{"compound": "Cs₂Au₂Te₅Se", "space_group": "C2", "method": "PBEsol", "remark": "doubtful", "⟨ε∞⟩": 15.00, "directionally averaged long-wavelength refractive index": 3.873}
{"compound": "B₂PAs", "space_group": "I4̄2d", "system": "uniaxial ε_[110] = -4.5%, ε⊥ = 0", "method": "r2SCAN+D3(BJ)", "remark": "doubtful", "⟨ε∞⟩": 9.094, "directionally averaged long-wavelength refractive index": 3.016}
{"compound": "LaAg₂InO₄", "space_group": "P3̄m1", "method": "PBEsol", "remark": "doubtful", "⟨ε∞⟩": 5.508, "directionally averaged long-wavelength refractive index": 2.347}
{"compound": "NaHgSbSe₄", "space_group": "I4̄", "system": "cell parameters taken from NaHgSbS₄", "method": "PBEsol", "remark": "doubtful", "⟨ε∞⟩": 7.939, "directionally averaged long-wavelength refractive index": 2.818}
{"compound": "Zn₃HfTi₂N₆", "space_group": "C2/m", "method": "PBEsol", "remark": "doubtful", "⟨ε∞⟩": 12.33, "directionally averaged long-wavelength refractive index": 3.511}
{"compound": "Sc2S3", "space_group": "C2/m", "system": "-1.5% uniaxial strain along [010]", "method": "PBEsol", "remark": "doubtful", "⟨ε∞⟩": 8.573, "directionally averaged long-wavelength refractive index": 2.928}
{"compound": "α-SrSiO₃", "space_group": "C2/c", "system": "(001)-plane biaxial strain: +2.4%", "method": "r2SCAN+D3(BJ)", "⟨ε∞⟩": 2.605, "directionally averaged long-wavelength refractive index": 1.614, "observed": "unstrained SrSiO3 (C2/c): refractive index 1.637 (at 589 nm, greatest principal value, immersion method)"}
{"compound": "ZnAlPO", "space_group": "Pca21", "method": "r2SCAN", "⟨ε∞⟩": 6.424, "directionally averaged long-wavelength refractive index": 2.535}
{"compound": "In₃Se₂SF₃", "space_group": "R32", "method": "PBEsol", "remark": "doubtful", "⟨ε∞⟩": 7.591, "directionally averaged long-wavelength refractive index": 2.755}
{"compound": "Al₃GaS₂Te₄", "space_group": "P1", "method": "r2SCAN", "⟨ε∞⟩": 6.339, "directionally averaged long-wavelength refractive index": 2.518}
{"compound": "LN-type ZnSnO₃", "system": "(112̄0)-plane biaxial strain: +2%", "method": "EV93", "⟨ε∞⟩": 4.511, "directionally averaged long-wavelength refractive index": 2.124}
{"compound": "cubic Cs₂AgBiCl₆", "system": "(001)-plane biaxial strain: -1.6%", "method": "r2SCAN", "⟨ε∞⟩": 3.837, "directionally averaged long-wavelength refractive index": 1.959, "Δn (ne − no)": -0.037}
{"compound": "MgCdSi₂Sb₄", "space_group": "I4̄", "method": "PBEsol", "remark": "doubtful", "⟨ε∞⟩": 15.38, "directionally averaged long-wavelength refractive index": 3.922}
{"compound": "Ca₂Zr₂PbGeO₁₀", "space_group": "P1", "method": "EV93", "⟨ε∞⟩": 4.323, "directionally averaged long-wavelength refractive index": 2.079}
{"compound": "Ag3TiF7", "space_group": "R3m", "method": "PBEsol", "⟨ε∞⟩": 3.968, "directionally averaged long-wavelength refractive index": 1.992}
{"compound": "rutile TiO₂", "system": "shear strain of +5.4% between the [110] and [001] directions", "method": "r2SCAN", "⟨ε∞⟩": 7.022, "directionally averaged long-wavelength refractive index": 2.650, "observed": "unstrained TiO2 (rutile, P42/mnm): electronic permittivity 7 (single crystal, direction not clearly stated), refractive index 2.616 (at 589 nm, lower of two principal indices)"}
{"compound": "hexagonal BaCl₂", "method": "r2SCAN", "⟨ε∞⟩": 3.081, "directionally averaged long-wavelength refractive index": 1.755, "Δn (ne − no)": -0.021, "observed": "BaCl2 (α, Pnma): refractive index 1.736"}
{"compound": "Mg2SiTe4", "space_group": "I-42m", "method": "r2SCAN", "⟨ε∞⟩": 5.737, "directionally averaged long-wavelength refractive index": 2.395}
{"compound": "cubic perovskite KTaO₃", "method": "PBEsol", "⟨ε∞⟩": 5.553, "directionally averaged long-wavelength refractive index": 2.356, "Δn (ne − no)": 0.000, "observed": "electronic permittivity 4.592, refractive index 2.2425 (at 589 nm)"}
{"compound": "Al₄NP₂As", "space_group": "Pmm2", "system": "uniaxial strain ∥ [001]: -0.5%", "method": "PBEsol", "remark": "doubtful", "⟨ε∞⟩": 9.210, "directionally averaged long-wavelength refractive index": 3.035}
{"compound": "Cd₂GaPN₄", "space_group": "Pmn2₁", "method": "PBEsol", "remark": "doubtful", "⟨ε∞⟩": 6.282, "directionally averaged long-wavelength refractive index": 2.506}
{"compound": "CdGeBr₆", "space_group": "R3̄", "method": "r2SCAN", "remark": "doubtful", "⟨ε∞⟩": 5.532, "directionally averaged long-wavelength refractive index": 2.352}
{"compound": "Pb₃CdS₄", "space_group": "C2/m", "method": "PBEsol", "remark": "doubtful", "⟨ε∞⟩": 14.99, "directionally averaged long-wavelength refractive index": 3.871}
{"compound": "Sr₂Al₄Te₅Se₃", "space_group": "P1", "method": "PBEsol", "⟨ε∞⟩": 7.050, "directionally averaged long-wavelength refractive index": 2.655}